DFT results

With PBE, we obtain for the (110) surface plane of AlSb (aluminum antimonide) (11.0 Å film) an ionization potential (IP) of 4.83 eV. As measured, it has an ionisation energy of 5.22 eV (single crystal, (110) face, 2e+17 carriers per cm³, 300 K, p-type, photoemission threshold).
Calculations on the orthorhombic PbSnO2(110) surface (Imma, no. 74) (5.9 Å film) with HSE06@PBE yield an ionization potential (IP) of 4.99 eV.
Calculations on the monoclinic FeNiS4(110) surface (P2/m, no. 10) (10.8 Å film) with LDA (remark: doubtful) yield an E_vac − EF of 5.05 eV.
Calculations on the tetragonal YSc2InN4(100) surface (I-4m2, no. 119) (11.6 Å film) with PET-OMAD-S (machine-learned potential) yield a surface energy of 1.04 J/m^2.
Calculations on As incorporated on the S sublattice (AsS) in hexagonal TlGaSSe (P-6m2, no. 187) (1 in 8) with LDA (remark: doubtful: it includes the strain energy of another functional's geometry) yield a ΔE_sub of 1.28 eV.
Calculations on Si incorporated on the Ge sublattice (SiGe) in tetragonal TiRuGe (P4/nmm, no. 129) (1 in 8) with PBEsol yield a lattice parameter a of 3.936 Å, a c-axis length of 6.058 Å, a ⟨d⟩ from the doped site to its 9 NNs of 2.637 Å and a volumetric strain based on volume per atom of -0.474 %.
With PBE, we obtain for LiNaAg2O2 (C2/c) a transverse sound velocity vt of the polycrystalline aggregate of 1.808 km/s and a Debye temperature from elastic constants of 246.8 K.
Calculations on a nanosheet of BiSbS3 with PBE+D3(BJ) yield a hole effective mass mh* harmonically averaged over directions of 1.366 m_e.
Calculations on rhombohedral IrRu3Se8 (R-3, no. 148) with MACE-MPA-0 (machine-learned potential) yield a ΔHf of -0.42 eV/atom.
With r2SCAN, we obtain for the cubic ZrPtGe(110) surface (F-43m, no. 216) (10.8 Å film) (remark: doubtful: it includes the strain energy of another functional's geometry) a surface energy of 2.08 J/m^2.
With PBE, we obtain for the L12 TiPt3(111) surface (Pm-3m, no. 221) (11.3 Å film) an E_vac − EF of 5.21 eV. Experiment gives it a work function of 5.02 eV (single crystal, (111) face, ultraviolet photoelectron spectroscopy).
With PBE, we obtain for trigonal MgCdZnO3 (P3m1, no. 156) a ΔHf of -1.61 eV/atom.
With PBE, we obtain for tetragonal AlIn (P4/mmm, no. 123) a DOS within ~0.4 eV of EF of 0.425 states/eV per atom.
Calculations on monoclinic PtNi4 (C2/m, no. 12) with PBEsol yield a net magnetic moment μ of 0.59 μB/atom.
With MACE-MPA-0+D3(BJ) (machine-learned potential), we obtain for P incorporated on the Si sublattice (PSi) in 3C-silicon carbide (F-43m, no. 216) (1 in 27) a ΔE_sub of 1.22 eV.
With PBEsol, we obtain for Ta incorporated on the Hf sublattice (TaHf) in orthorhombic HfGeO4 (hafnium germanate) (Pmn21, no. 31) (1 in 4) a calculated largest energy gap near the Fermi level of 1.749 eV and a calculated ε(lowest unoccupied) − ε(highest occupied) of 0.000 eV.
With PBEsol, we obtain for the orthorhombic Ti3CN2(010) surface (Immm, no. 71) (4.2 Å film) a DOS within ~0.2 eV of EF of 0.422 states/eV per atom.
With rev-vdW-DF2, we obtain for a nanosheet of alpha-germanium monoselenide (3 layers) a mean nearest-neighbour (NN) spacing of 2.568 Å, a distance between the outermost atomic planes of 13.67 Å and an average layer-to-layer distance of 5.525 Å.
Calculations on a neutral Ga vacancy (VGa) (site 2 of 2) in 2H ε-gallium(II) selenide (32-atom cell, Se-rich) with PBE+D3(BJ) yield an energy of formation of 1.55 eV.
Calculations on the (110) surface plane of Nb (niobium metal) (18.7 Å film) with MACE-MPA-0 (machine-learned potential) yield a surface energy of 2.05 J/m^2. In the lab, Nb (Im-3m) shows a mean surface energy of 2.1 J/m² (high temperature, near melting point).
With PBEsol, we obtain for the B2 HfCo(110) surface (6.6 Å film) (remark: not the ground state) a mean nearest-neighbour (NN) spacing of 2.617 Å, a film thickness measured between the outermost atomic centers of 4.457 Å and a shortest interatomic distance d_min of 2.520 Å.
Calculations on tetragonal BaZrO3 (BZO) (I4/mcm, no. 140) with LDA yield a calculated VBM–CBM gap of 3.23 eV. In the lab, BaZrO3 (Pm-3m) shows a band gap of 5.02 eV (powder, diffuse reflectance).
With HSE06@PBE, we obtain for a (110) slab of NaLaO2 (sodium lanthanum oxide) (about 8 Å thick, with Lu for the outermost La) an E_vac − E_CBM of 2.09 eV.
With LDA, we obtain for a nanosheet of monoclinic InGa5Se4S2 (Cm, no. 8) (2 layers) (remark: doubtful) an E_vac − E_CBM of 4.32 eV.